Simulation summary

Formula; Space group; Functional; Remark; Result; experiment
BaSm2S4; Pnma; r²SCAN+rVV10; -; average volume per atom 27 A^3/atom; volume 26.47 Å³/atom (diffraction)
trigonal rubidium sodium zirconium bromide RbNaZrBr6; P-31c; r²SCAN+rVV10; -; "energy above the ground-state hull 42 meV per atom; E_coh 3.60 eV atom⁻¹; calculated density 3.50 g/cm^3"; -
tetragonal chromium silicide Cr3Si4; I4/mmm; r2SCAN; -; ΔEf -0.2 eV atom⁻¹; -
tetragonal intermetallic Cu2AgZn2; P4/mbm; r2SCAN; -; average volume per atom 14 A^3/atom; -
orthorhombic magnesium scandium zirconium nitride MgScZr2N4; Imma; r2SCAN; -; D(EF) 0.15 per eV per atom; -
tetragonal intermetallic Mn2RhIr9; P4/mmm; r2SCAN; -; "average volume of manganese atoms by Bader partitioning 9.0 Å3; average volume of rhodium atoms by Bader partitioning 12.6 Å3; average volume of iridium atoms by Bader partitioning 15.2 Å3"; -
hexagonal La2Pd2SbP; P-6m2; r2SCAN; metallic, and in good metals electrons carry most of the heat; "bulk/shear modulus ratio 2.70; speed of sound (longitudinal) 4.28 km s⁻¹; shear-wave speed cs 2.13 km s⁻¹; average speed of sound 2.39 km s⁻¹; Debye temperature TD 249 K; theoretical minimum κL 0.58 W/(m K)"; -
Mn3Ga2Cl8; C2/m; r²SCAN+U+rVV10; -; magnetic moment 0.0 μB/atom; -
monoclinic niobium vanadium iron antimonide NbVFe2Sb2; Pm; r2SCAN; -; average volume per atom 17 A^3/atom; -
Co8N; Fm-3m; r2SCAN; -; D(EF) 0.77 per eV per atom; -
monoclinic strontium cobalt oxide Sr2CoO4; P21/c; r²SCAN+U; -; "occupation n_3d per Co atom 6.7; centre of gravity of the occupied Co 3d states with respect to the top of the valence band -4.96 eV; occupation n_2p per O atom 5.1; centre of gravity of the occupied O 2p states with respect to the top of the valence band -1.87 eV"; -
cubic intermetallic ScHfW4; F-43m; r2SCAN; -; "DOS at the Fermi level (SOC included) 0.58 per eV per atom; E_coh (SOC) 6.77 eV atom⁻¹"; -
cubic Cd2Os2O7 (cadmium osmate); Fd-3m; r2SCAN; -; "average volume of cadmium atoms by Bader partitioning 14.6 Å3; average volume of osmium atoms by Bader partitioning 10.5 Å3; average volume of oxygen atoms by Bader partitioning 11.7 Å3"; -
SrMoO4; C2/m; r2SCAN; -; average volume per atom 19 A^3/atom; SrMoO4 (I41/a): volume 14.64 Å³/atom (298 K, diffraction)
monoclinic magnesium vanadium oxide Mg5VO6; C2/m; HSE06; -; computed smallest direct gap 3.34 eV; -
hexagonal intermetallic Hf3Ir2PdAl3; P-62m; r2SCAN; -; worst-axis ρ0λ 49.1 ×10⁻¹⁶ Ω m²; -